{"compound": "Cd(OH)₂·2H₂O", "space_group": "C2/m, No. 12", "method": "a hybrid's calculation of manganese's light (HSE06 ΔSCF on r2SCAN+U's structure, scaled to measurement)", "Mn²⁺ photoluminescence (PL) energy [eV]": 1.66}
{"compound": "MgZnCl4", "space_group": "I-4", "method": "a hybrid's calculation of manganese's light (HSE06 ΔSCF on r2SCAN+U's structure, scaled to measurement)", "Mn²⁺ photoluminescence (PL) energy [eV]": 2.28}
{"compound": "Ca1 Cs1 O4 P1", "space_group": "R3, No. 146", "method": "a hybrid's calculation of manganese's light (HSE06 ΔSCF on r2SCAN+U's structure, scaled to measurement)", "Mn²⁺ photoluminescence (PL) energy [eV]": 2.48}
{"compound": "double perovskite Ca₃WO₆", "method": "a hybrid's calculation of manganese's light (HSE06 ΔSCF on r2SCAN+U's structure, scaled to measurement)", "Mn²⁺ photoluminescence (PL) energy [eV]": 1.79}
{"compound": "BaCa(CO3)2", "space_group": "P21/m", "method": "a hybrid's calculation of manganese's light (HSE06 ΔSCF on r2SCAN+U's structure, scaled to measurement)", "Mn²⁺ photoluminescence (PL) energy [eV]": 2.13}
{"compound": "Ca2 H2 O3", "space_group": "P3̄m1, No. 164", "method": "a hybrid's calculation of manganese's light (HSE06 ΔSCF on r2SCAN+U's structure, scaled to measurement)", "Mn²⁺ photoluminescence (PL) energy [eV]": 1.75}